Simulation summary

## KNaPdSe2 (Cmc21), (110) surface, 3.6 Å film
DFT-HSE06 results
remark: doubtful: it includes the strain energy of another functional's geometry
surface energy: 0.55 J/m²

## Y2RuCo (Fm-3m)
DFT-PBEsol results
density of states within about 0.2 eV of the Fermi level: 0.569 states/eV per atom
mean Fermi velocity: 5.378 10⁵ m/s
shear modulus (Hill average): 49.07 GPa
Young's modulus (Hill average): 128.8 GPa
elastic constant C11: 199.5 GPa
elastic constant C12: 71.61 GPa

## SrRuSb2 (P4/nmm), (100) surface, 6.5 Å film
DFT-PBEsol results
work function: 3.48 eV

## RbAuS2O8 (P-1), neutral interstitial copper, 36-atom simulation cell
DFT-HSE06 results
calculated widest gap near the Fermi level: 2.563 eV
calculated gap between filled and empty levels: 2.135 eV
net spin moment of the cell: 1 μB
largest spin moment on one atom: 0.725 μB

## In3GaP4 (R3m), Si substituting for P (site 4 of 8), 1 in 24
DFT-HSE06 results
calculated widest gap near the Fermi level: 0.839 eV
calculated gap between filled and empty levels: 0.000 eV
lab value: In0.75Ga0.25P (P63mc): band gap = 1.6 eV (nanostructure, 10 K, photoluminescence assigned to band-to-band emission)

## TiCu3Al2 (P6_3/mmc), silicon at the aluminum position, 1 out of 12
DFT-PBEsol results
substitution energy: 0.02 eV

## MgAgCl3 (R-3)
HSEsol results
mean electron effective mass: 0.34 electron masses

## Sn2SeTe (Pmc2_1)
optB88-vdW results
formation energy: -0.40 eV per atom

## Ti2AlC MAX phase (P63/mmc), W substituting for Ti, 1 in 16
DFT-PBEsol results
density of states within about 0.4 eV of the Fermi level: 0.395 states/eV per atom

## Sr3Ga3Ge2NbO14 (P321), cobalt at the gallium position, 1 out of 6
DFT-r2SCAN results
remark: doubtful: two programs disagree under PBEsol
calculated gap between filled and empty levels: 1.216 eV

## Ca2SiTe2Se2 (Cmmm)
DFT-PBEsol results
formation energy: -0.93 eV per atom

## Au6Ag5In (Immm)
DFT-PBEsol results
lowest optical phonon at the zone centre (negative if imaginary): 51.31 cm⁻¹